Computed values

compound, space group, case, theory, result, experimental value
Rb5O2F, Cmcm, -, DFT-r2SCAN, magnetization M 0.00 μ_B/atom, -
InZnPSe, R3m, -, TASK, calculated offset of the lowest direct gap above the band gap from the TASK meta-GGA 0.00 eV, -
MnLaSrSbO6, Pc, -, DFT-r2SCAN, magnetization M 0.00 μ_B/atom, -
SrIrIn2, Cmcm, -, DFT-r2SCAN, root mean square Fermi velocity 5.77 10⁵ m/s; a-axis plasma frequency 4.76 eV; plasma frequency ω_p along b 2.82 eV; plasma frequency along the c axis 4.50 eV, -
Ti3GeO8, P2/m, -, DFT-HSE06, magnetization M 0.00 μ_B/atom, -
Y6In2N, Fm-3m, (111) surface, DFT-r2SCAN, work function 3.58 eV, -
potassium nickel oxide K2NiO2, I4/mmm, -, r2SCAN+U, magnetization M 0.00 μ_B/atom, -
SrAg2In5, Immm, -, DFT-r2SCAN, density 7.24 g cm⁻³; energy above the convex hull of competing phases 22 meV atom⁻¹; cohesive energy of the solid 2.70 eV per atom; density of states at the Fermi level 0.32 per eV per atom, -
purple plague (Al2Au), Fm-3m, -, DFT-r2SCAN, magnetization M 0.00 μ_B/atom, -
AlScO3 perovskite, -, -, GW (G0W0 from r2SCAN), calculated electronic band gap 7.70 eV, -
BaLi2GeTe4, I-42m, -, "an independent-particle absorption spectrum (r2SCAN, shifted to HSE06's gap)", calculated absorption onset relative to the band gap 1.21 eV; refractive-index anisotropy at 589 nm 0.087; refractive index at a wavelength of 589 nm 2.91, -
iridarsenite (IrAs2), -, -, HSEsol, calculated direct band gap 1.70 eV; density 11.12 g cm⁻³; energy above the convex hull of competing phases -144 meV atom⁻¹, density = 10.92 g/cm³ (iridarsenite)
lithium manganese fluoride Li2MnF6, P42/mnm, -, r2SCAN+U, "Λ_50 (r2SCAN+U phonon BTE, 300 K) 9.4 nm; four-phonon scattering fraction for heat-carrying modes at 300 K from the Boltzmann transport equation with r2SCAN+U 13.8 %; r2SCAN+U isotope effect P = κ_pure/κ_nat − 1 on the lattice thermal conductivity at 300 K 0.26 %", -
gallium aluminum nitride Ga3AlN4, Pm, -, "Meep, on r2SCAN with the gap of HSE06", metalens zone efficiency at 532 nm 39.8 %, -
calcium-ferrite-type CaGa2O4, Pnma, -, DFT-r2SCAN, cell volume per atom 10.3 A^3/atom, CaGa2O4 (P21/c): volume = 13.29 Å³/atom (diffraction)
LiNbO3-type SnZnO3, R3c, -, "r2SCAN with independent particles and HSE06's gap, at long wavelengths", independent-particle birefringence Δn in the long-wavelength limit 0.034; static refractive index in the independent-particle approximation 1.97, -
TaBSe, R-3m, -, "the Boltzmann equation for a metal (on r2SCAN's electron-phonon coupling, with PBEsol's spin-orbit correction)", "electron mean free path λ at 300 K (r2SCAN, with any SOC correction) 10.1 nm; phonon-limited electrical resistivity at 300 K (r2SCAN, including any spin-orbit correction) 50.34 μΩ·cm; r2SCAN square-wire resistivity ρ (w = 8 nm, T = 300 K, any SOC correction included) 50.8 μΩ·cm; r2SCAN Drude scattering time τ of electrons at 300 K, including any SOC correction 15.6 fs; maximum-to-minimum directional resistivity ratio 84.12; phonon-limited electrical resistivity at 300 K in the lowest-resistivity direction 33.76 μΩ·cm", -
barium magnesium antimonide BaMgSb2, I4/mmm, -, r2SCAN+rVV10, smallest principal value of ħω_p 0.16 eV; ratio of the second-largest to the largest principal plasma energy 1; flat-surface solar absorptance 56 %; luminous transmittance in daylight (10 nm film) 65.4 %, -
calcium cadmium oxide CaCd4O5, P-6m2, -, DFT-r2SCAN, density 6.11 g cm⁻³; energy above the convex hull of competing phases 64 meV atom⁻¹; cohesive energy of the solid 3.64 eV per atom, -
ThRh2In2, Cmc21, -, "Eliashberg theory (on r2SCAN's linear response, with PBEsol's spin-orbit correction)", "Sommerfeld coefficient γ (r2SCAN, SOC-corrected where applicable) 6.86 mJ/(mol K²); superconducting transition temperature from anisotropic Eliashberg theory in r2SCAN, including any correction for spin-orbit coupling 0.0 K; electron-phonon coupling strength from r²SCAN with any correction for spin-orbit interaction 0.39; T_c from the isotropic Eliashberg equations using r2SCAN with any SOC correction applied 0.0 K; product λ⟨ω²⟩ of EPC constant and mean square phonon frequency 53.1 meV²; logarithmic average phonon frequency ω_log in r2SCAN, including any spin-orbit correction 9.2 meV", -
yttrium aluminum silicide YAl2Si2, P-3m1, -, DFT-r2SCAN, electrical resistivity of a square nanowire 8 nm wide at 300 K (r2SCAN) 20.4 μΩ·cm, -
Cu2HgGeSe3S, Cm, -, DFT-r2SCAN, modulus of elasticity in shear 25 GPa; Young's modulus 68 GPa, -
D03 GaFe3, Fm-3m, (331) face, DFT-r2SCAN, γ_surf 2.01 J m⁻², -
spinel Sc2MnS4, -, -, "Meep, on r2SCAN with the gap of HSE06", wire-grid extinction ratio (ER) at λ = 248 nm 24.7 dB; transmission of the wire grid at 248 nm 49 %, -